Simulation summary

Cu$_{2}$NiTi(010) [P2$_{1}$/m, No. 11], slab thickness = 7.5 Å by HSE -> work function 3.92 eV
In3Sn [Pm-3m], (111) surface, 13.6 Å film by LDA (VWN) (remark: doubtful: it includes the strain energy of another functional's geometry) -> surface energy 0.55 J/m²
GaCd$_{2}$AgS$_{4}$ [I$\bar{4}$2m, No. 121] by HSE -> computed band gap 2.09 eV; vs measured: GaCd2AgS4 (Pmn21): band gap 2.15 eV (300 K)
ordered Hf$_{0.5}$Zr$_{0.25}$Ti$_{0.25}$Se$_{2}$ [P2, No. 3], two-dimensional crystal, 2L by LDA -> electron affinity 5.59 eV
CoPTe [Pca2$_{1}$, No. 29] by GGA-PBEsol -> formation energy -0.37 eV per atom
CoAl4 [I4/mmm], Si substituting for Al (12-fold site), 1 in 36 by r2SCAN+SOC -> density of states within about 0.4 eV of the Fermi level 0.416 states/eV per atom
AlNiHf$_{4}$ [I422, No. 97], $\mathrm{Ga_{Al}}$, site fraction 1/4 by SG4 -> density of states within about 0.4 eV of the Fermi level 1.106 states/eV per atom
Rh2NiSn [Fm-3m] by r²SCAN -> density of states within about 0.2 eV of the Fermi level 1.188 states/eV per atom, mean Fermi velocity 1.828 10⁵ m/s, spin polarisation near the Fermi level -84.12 %, largest spin moment on one atom 0.859 μB
TaNb2Ag6 [R-3m] by PET-OMat-S (machine-learned potential) -> transverse speed of sound in a polycrystal 2.157 km/s, elastic Debye temperature 277.4 K
WMnGa$_{2}$O$_{8}$ [Cmmm, No. 65] by GGA-PBEsol -> formation energy -1.92 eV per atom
IrCo [R-3m], (10-11) surface, 4.5 Å film by r²SCAN -> density of states within about 0.2 eV of the Fermi level 0.931 states/eV per atom, spin polarisation near the Fermi level -11.07 %, largest spin moment on one atom 2.112 μB
ordered W$_{0.5}$Mo$_{0.5}$Ge$_{0.5}$Si$_{1.5}$ [P4/mmm, No. 123], $\mathrm{V_{Si}}^{0}$ (next to 1 Mo, 5 Si and 4 W), 48-site supercell by optPBE-vdW -> density of states within about 0.4 eV of the Fermi level 0.270 states/eV per atom